## WMo2 in P-3m1, +3.6% biaxial strain in the (0001) plane, other dimensions held
EAM (force field) results
remark: without LO-TO splitting
highest phonon wavenumber at q = 0 (without LO–TO splitting): 220 cm^-1

## cubic barium zirconate in Pm-3m, biaxial ε∥ = +4.5%, (001) plane
rigid-ion Morse (force field) results
remark: without LO-TO splitting
highest phonon wavenumber at q = 0 (without LO–TO splitting): 891 cm^-1
observed: unstrained BaZrO3 (cubic perovskite, Pm-3m): highest zone-centre phonon 520 cm⁻¹ (ceramic, IR spectroscopy)

## GaAlSb2 in Cm
r2SCAN meta-GGA results
CBM effective mass: 0.09 mₑ

## tetragonal NbRuBa2O6 in P4/mmm
MACE-MPA-0 (machine-learned potential) results
softest optical mode frequency at q = 0 (negative if unstable): 87.18 cm^-1